Calculated properties

[DFT (PBEsol)] Al2 In1 N4 Sc1 (P2/m), (001) biaxial strain, ε = +2%: cell volume per atom = 10.4 A^3/atom
[rVV10] Hf2 S3 Se3 Sn1 (P3m1), (0001) biaxial strain, ε = +3% (remark: without LO-TO splitting): highest Γ-point phonon frequency = 305 cm-1
[r2SCAN meta-GGA] Cr1 Mo2 Pt6 Zn3 (Cmmm) (remark: not the ground state): DOS near EF (about ±0.4 eV) = 0.484 states/eV per atom, degree of spin polarisation around EF = 31.51 %, maximum local spin moment = 3.259 Bohr magnetons
[r2SCAN+rVV10] Heusler Co2MnGa: DOS near EF (about ±0.2 eV) = 0.659 states/eV per atom, mean magnitude of the group velocity on the Fermi surface = 2.321 10⁵ m/s, degree of spin polarisation around EF = 19.30 %, maximum local spin moment = 3.002 Bohr magnetons; vs observed: ordered moment 3 μB (L21, for Mn)
[rMS-RPBEl] L10 AuCu (P4/mmm), -1% uniaxial strain along [100]: DOS near EF (about ±0.2 eV) = 0.267 states/eV per atom, mean magnitude of the group velocity on the Fermi surface = 9.867 10⁵ m/s, energy relative to the unstrained structure = 0.691 meV/atom, σ_uniaxial (tensile > 0) = -1.298 GPa
[DFT (PBEsol)] MgCdSSe (P3m1): cell volume per atom = 25.4 A^3/atom
[DFT-LDA] Bi3 Sb1 Te6 (Cm) (remark: doubtful: it includes the strain energy of another functional's geometry): E_mix (ref. Bi2Te3 and Sb2Te3, both R3m) = 1.458 meV/atom
[MACE-MPA-0 (machine-learned potential)] AgZnPO4 (I-4): cell volume per atom = 15.0 A^3/atom; vs observed: AgZnPO4 (P21/c): volume 14.08 Å³/atom (296 K, diffraction)